First-principles data

Calculations on MoCu₂Ni (No. 123) (lattice fixed to that of MoRu₂Ni) with PBEsol (remark: without LO-TO splitting) yield a highest-frequency Γ mode without LO–TO splitting of 223 cm-1.

With PBEsol, we obtain for Na₂ScO₆Br (No. 148) a V/N of 11 Å³/atom.

With r²SCAN, we obtain for BaLuB2O6 (R-3) an elastic constant C33 of 76.25 GPa, an elastic constant C44 of 23.66 GPa, a Poisson's ratio (Voigt–Reuss–Hill average) of 0.332, an aggregate compressional wave velocity VP of 4.806 km s⁻¹, a shear sound speed (polycrystalline) of 2.410 km s⁻¹ and an elastic Debye temperature θD of 335.1 K.

Calculations on Ca2ScSe3 (C2/m) with LDA yield a D(E) averaged from about 0.4 eV below to about 0.4 eV above EF of 0.438 states/eV per atom.

With PBEsol, we obtain for LaCuAgGe₂ (No. 119) a formation energy from the elements of -0.5 eV per atom.

With PET-OMat-S (machine-learned potential), we obtain for α-ThSi2-type lanthanum disilicide (remark: without LO-TO splitting) a highest-frequency Γ mode without LO–TO splitting of 393 cm-1.

Calculations on InGa₄N₅ (No. 82) with PBEsol yield a softest optical mode frequency at q = 0 (negative if unstable) of 155.7 cm-1.

Experiment gives unstrained SrIn2O4 (orthorhombic, Pnma) a band gap of 3.67 eV (powder, diffuse reflectance). With DD-r2SCANH, we obtain for CaFe2O4-type strontium indate (-1.2% [001] uniaxial strain) a calculated min. direct gap of 4.573 eV.

With PBEsol, we obtain for KAuTe₂ (No. 127) a VRH shear modulus G of 9.28 GPa, an aggregate Young's modulus Y (VRH) of 24.02 GPa, an elastic constant C11 of 22.33 GPa, an elastic constant C12 of 12.35 GPa and an elastic constant C13 of 12.54 GPa.

With r²SCAN, we obtain for MnIn (P6/mmm) (+1% uniaxial strain along [11-20]) a length of lattice vector a of 5.610 angstrom, a lattice constant c of 4.690 angstrom, a crystal density of 6.574 g/cc, an average distance from each atom to its closest neighbor of 2.821 angstrom, a d_min(In–first shell) of 2.805 angstrom and a d_max from In to its first coordination shell of 3.252 angstrom.

With r²SCAN, we obtain for MgAuO₂ (No. 12) a V/N of 12 Å³/atom.

With N12, we obtain for RbB2NbO6 (R-3) (remark: doubtful) a hole eff. mass (directional harmonic avg.) of 2.076 m_0.

With r2SCAN-L, we obtain for AlScN₂ (No. 12) (ε_biax = +1.5% in the (100) plane) a calculated min. direct gap of 1.496 eV.

With r²SCAN, we obtain for weberite-type La₃TaO₇ (No. 63) (-0.5% [100] uniaxial strain) a ΔE vs. the undeformed cell of 0.205 meV/atom and a uniaxial stress (+ tensile, − compressive) of -0.880 GPa.

Calculations on InGa3Sb3As (Pmm2) with PBEsol (remark: without LO-TO splitting) yield a highest-frequency Γ mode without LO–TO splitting of 235 cm-1.

Calculations on Li₂HgSnSSe₃ (No. 8) with PBEsol (remark: without LO-TO splitting) yield a highest-frequency Γ mode without LO–TO splitting of 388 cm-1.